Simulation summary

[N12] SrMg2PtSn intermetallic in No. 42: density of states within about 0.4 eV of the Fermi energy = 0.548 states/eV per atom
[DFT (LDA)] Li2MgCdAs2 (lithium magnesium cadmium arsenide) in No. 115: calculated Eg^dir = 0.826 eV
[DFT (LDA)] BiSbTe3 in Cm (remark: doubtful: it includes the strain energy of another functional's geometry): mixing enthalpy with respect to R3m Bi2Te3 and R3m Sb2Te3 = 1.466 meV atom⁻¹
[AM05] Ta4ON in No. 119, constrained to the Ta4CN lattice: density of states within about 0.2 eV of the Fermi energy = 0.447 states/eV per atom
[LDA (VWN)] Ir2MnGa intermetallic in No. 123, constrained to the Ir2ZnGa lattice: density of states within about 0.2 eV of the Fermi energy = 0.680 states/eV per atom, mean Fermi speed = 2.788 10⁵ m/s, spin polarization around the Fermi energy = 83.87 %, highest spin moment of any atom = 3.451 μB
[DFT-HSE06] In3AlAs4 (indium aluminum arsenide) in No. 156: volume per atom = 27 A^3/atom
[PET-OMAD-S+D3(BJ) (machine-learned potential)] TiAuAgLi2S4 in No. 23: frequency of the highest optical mode at Γ in the computed cell = 454.0 cm-1
[PET-OMat-S (machine-learned potential)] Mg2Pd in I4/mmm: ΔEf = -0.5 eV per atom
[DFT-HSE06] Co2RhNi3Mg6 intermetallic in No. 71: volume per atom = 14 A^3/atom
[Stillinger-Weber (force field)] Cd5HgSSe5 in R3: incompressibility = 54 GPa
[DFT-r2SCAN] Co4SiGe in No. 74: total magnetic moment per atom = 0.7 μB per atom
[MGGAC] FePdCu2 intermetallic in No. 99, under uniaxial strain of -2% in the [100] direction: density of states within about 0.2 eV of the Fermi energy = 0.510 states/eV per atom, mean Fermi speed = 4.945 10⁵ m/s, spin polarization around the Fermi energy = -42.26 %, highest spin moment of any atom = 3.173 μB
[SevenNet-0 (machine-learned potential)] V3Mn6Al2Ga intermetallic in No. 71: incompressibility = 163 GPa
[r²SCAN+rVV10] Mg3NiO4 in Pm-3m, -1.5% uniaxial strain along [110]: total magnetic moment per atom = 0.0 μB per atom
[DFT-PBEsol] anatase-type ZrO2 in No. 141, P = 4 GPa: volume per atom = 14 A^3/atom [observed: ZrO2 (P21/c) at ambient pressure: volume 11.72 Å³/atom (diffraction)]
[WC] ZrCu2Ga intermetallic in No. 225: minimum optical phonon frequency ω_min at the Γ point (imaginary modes negative) = 154.1 cm-1